Simulation summary

Crystal  Symmetry  System  Theory  Remark  Result  experiment
Pt3S2Se2Te2  P3m1  +1.5% uniaxial strain along [11-20]  rev-vdW-DF2  -  volume 21.1 Å³/atom  -
scheelite-type rubidium perrhenate  -  under biaxial strain of +3% in the (100) plane, other dimensions fixed  PET-MAD-S 1.6 (machine-learned potential)  -  energy relative to the unstrained cell 4.374 meV/atom; mean in-plane stress, positive in tension 1.166 GPa  -
Hg$_2$MgSTe$_2$  I$\bar{4}$m2, #119  under biaxial strain of +1% in the (110) plane, other dimensions fixed  DFT-HSE06  -  calculated band gap 0.90 eV  -
Hf8Pt  I4/mmm  -  DFT-PBEsol  -  volume 20.2 Å³/atom  -
ordered In$_{0.625}$Al$_{0.125}$Ga$_{0.25}$P$_{0.125}$As$_{0.875}$  Pm, #6  under biaxial strain of -4.5% in the (100) plane, other dimensions fixed  DFT-r2SCAN  -  energy relative to the unstrained cell 56.49 meV/atom; mean in-plane stress, positive in tension -8.432 GPa  -
Co$_6$VSi$_4$  P$\bar{6}$m2, #187  -  PET-OMat-S (machine-learned potential)  -  shear modulus (Hill average) 94.58 GPa; Young's modulus (Hill average) 246.9 GPa; elastic constant C11 325.8 GPa; elastic constant C12 153.5 GPa; elastic constant C13 159.7 GPa; elastic constant C33 304.9 GPa  -
WSSe  P3m1  P3m1 order with 33% unlike pairs  GFN1-xTB (tight binding)  doubtful: it relaxed to a cell whose proportions differ from the given one's by over 8%  energy relative to the P3m1 order with 13% unlike pairs -4.858 meV/atom  -
Bi$_2$AsSe$_2$  C2/m, #12  at p = 2 GPa  SCAN+rVV10  -  calculated band gap 0.00 eV  -
alpha-CV$_2$  -  -  DFT-r2SCAN  -  volume 10.8 Å³/atom  volume = 10.99 Å³/atom (diffraction)
Nb$_3$GeO$_6$  P6$_3$22, #182  -  DFT-r2SCAN  -  density of states within about 0.4 eV of the Fermi level 0.444 states/eV per atom  -
CdGa$_4$Sb$_4$Se  R3m, #160  -  DFT-PBEsol  -  volume 28.5 Å³/atom  -
BaPbScNbO$_6$  R3, #146  -  SevenNet-0 (machine-learned potential)  without LO-TO splitting  top optical phonon 754 cm-1  -
iron monoboride  Pnma, #62  treated as non-magnetic  LDA (VWN)  -  calculated band gap 0.00 eV  FeB (Pnma): band gap = 0 eV (a metal, no gap)
Fe6InGaB  P-6  spins ferromagnetic  DFT-PBEsol  -  net moment 1.46 μB/atom  -
Co$_2$Al$_3$Ni$_3$  Pm, #6  -  PET-OMat-S (machine-learned potential)  without LO-TO splitting  top optical phonon 364 cm-1  -
C$_2$H$_2$Cl$_4$  P2$_1$/c, #14  -  HSE06+D3(BJ)  -  calculated band gap 6.72 eV  -